Calculated properties

[HSE06 hybrid DFT] AuSn₂In (#139) (remark: doubtful): avg. Fermi velocity v_F = 12.64 10⁵ m/s
[DFT (PBEsol)] Mg₂Y₆Ga₃Si (#107), biaxial ε_∥ = -0.8%, (001) plane: cell volume per atom = 23.0 Å3/atom
[HSE06 hybrid DFT] Hf₂Au₃ (#129): average DOS within approximately ±0.2 eV of the Fermi level = 0.221 states/eV per atom
[r2SCAN meta-GGA] CdYZn₄ (#191): density = 7.028 g/cc, average nearest-neighbour interatomic distance = 2.672 angstrom, length of lattice vector a = 4.328 angstrom, cell parameter along the c axis = 6.742 angstrom, ⟨d_NN⟩ (Cd site, 14-fold coordination) = 2.984 angstrom
[HSEsol+SOC] WNi (#51): average DOS within approximately ±0.2 eV of the Fermi level = 0.552 states/eV per atom, avg. Fermi velocity v_F = 4.548 10⁵ m/s
[DFT-LDA] CrB-type ScSi (Cmcm), -1% uniaxial strain along [010]: average DOS within approximately ±0.2 eV of the Fermi level = 0.509 states/eV per atom, avg. Fermi velocity v_F = 4.334 10⁵ m/s, E_strained − E_unstrained = 1.391 meV/atom, uniaxial stress (tension positive) = -2.657 GPa
[r²SCAN+D3(BJ)] CrIrTe (#63), sheared by +2.4% between the [010] and [001] axes (remark: without LO-TO splitting): highest phonon wavenumber at q = 0 (without LO–TO splitting) = 350 cm-1
[MACE-MPA-0 (machine-learned potential)] VNb₂C₂ (#166): E_f = -0.49 eV/atom
[DFT (PBEsol)] CSi9 (R3m): θ_D from elastic constants = 616.3 K
[r2SCAN meta-GGA] Ca₃ZnO₄ (#139): CBM effective mass = 0.39 m_0
[DFT (PBEsol)] MgScAlHfN₄ (#10): isotropic aggregate V_P = 7.878 km/s, polycrystalline transverse sound velocity = 4.721 km/s, θ_D from elastic constants = 713.8 K
[PET-OMat-S (machine-learned potential)] Sc₄InGaN₆ (#10): compression modulus = 188 GPa
[HSE06 hybrid DFT] zinc-blende BeS (#216), biaxial ε_∥ = +1%, (111) plane: calculated minimum direct energy gap = 6.707 eV
[DFT-LDA] Sc2PtAg (P4/mmm) (remark: doubtful: it includes the strain energy of another functional's geometry): E_f = -0.78 eV/atom
[DFT-LDA] VSn₃ (#139) (remark: doubtful: differences from other cells or methods may come from unequal k-meshes, smearings or other settings): maximum atom-resolved spin moment = 2.289 μB
[DFT (PBEsol)] BaMgAl2Si (Imm2) (remark: without LO-TO splitting): highest phonon wavenumber at q = 0 (without LO–TO splitting) = 349 cm-1
[r2SCAN meta-GGA] Cs₂Li₄PSb (#25): directionally averaged hole effective mass (harmonic mean) = 0.429 m_0
[HISS] TiRuCoGa (#216), at p = 4 GPa: cell volume per atom = 12.5 Å3/atom
[DFT (PBEsol)] MgZnSi₂P₄ (#82): CBM effective mass = 0.33 m_0
[GFN1-xTB (tight binding)] MnP-type NiSi (Pnma), +2% biaxial strain in the (100) plane, other dimensions held (remark: doubtful: it relaxed to a cell whose proportions differ from the given one's by over 8%): minimum optical phonon frequency ω_min at the Γ point (imaginary modes negative) = 56.86 cm-1
[PET-OMAD-S (machine-learned potential)] Cd₂HgZnSe₄ (#38) (remark: without LO-TO splitting): highest phonon wavenumber at q = 0 (without LO–TO splitting) = 194 cm-1
[r2SCAN meta-GGA] HfTiCu4Al2 (P-6m2): phonon contribution to the basal-plane electrical resistivity at 300 K = 29.85 μΩ-cm, ρ_c (phonon-limited, 300 K) = 25.18 μΩ-cm, electron-phonon coupling constant λ = 0.274, electron mean free path at 300 K = 7.394 nm
[BEEF-vdW] Al (#166): cell volume per atom = 23.7 Å3/atom [measured: Al (Fm-3m): volume 16.60 Å³/atom (diffraction)]
[DFT (PBEsol)] wolframite InTaO₄, uniaxially strained by +1% along [010] (remark: without LO-TO splitting): highest phonon wavenumber at q = 0 (without LO–TO splitting) = 798 cm-1 [measured: unstrained InTaO4 (P2/c): highest zone-centre phonon 829 cm⁻¹ (powder, Raman scattering)]
[optB86b-vdW] TaIrCoNi (#119): cell volume per atom = 13.2 Å3/atom
[r²SCAN+D3(BJ)] Hf₂TiSe₄Te₂ (#156): E_f = -1.28 eV/atom
[N12] Hf2RuTiO8 (Cmmm): cell volume per atom = 11.3 Å3/atom
[LDA+U] β-ErH₂, +2% biaxial (110) strain at constant perpendicular cell length: net magnetization = 0.92 μB/atom
[HSE06 hybrid DFT] MgBeSi2P4 (I-4): CBM effective mass = 0.36 m_0
[r2SCAN meta-GGA] InGaB₂N₄ (#121), biaxial ε_∥ = -0.8%, (110) plane (remark: without LO-TO splitting): highest phonon wavenumber at q = 0 (without LO–TO splitting) = 917 cm-1
[r2SCAN meta-GGA] Cd₂Zn₄SeTe₅ (#156): length of lattice vector a = 4.366 angstrom, cell parameter along the c axis = 21.58 angstrom, density = 5.608 g/cc, average nearest-neighbour interatomic distance = 2.643 angstrom
[rVV10] W₂Ti₂Te₅Se₃ (#6): ⟨d_NN⟩ (Ti site, 6-fold coordination) = 2.705 angstrom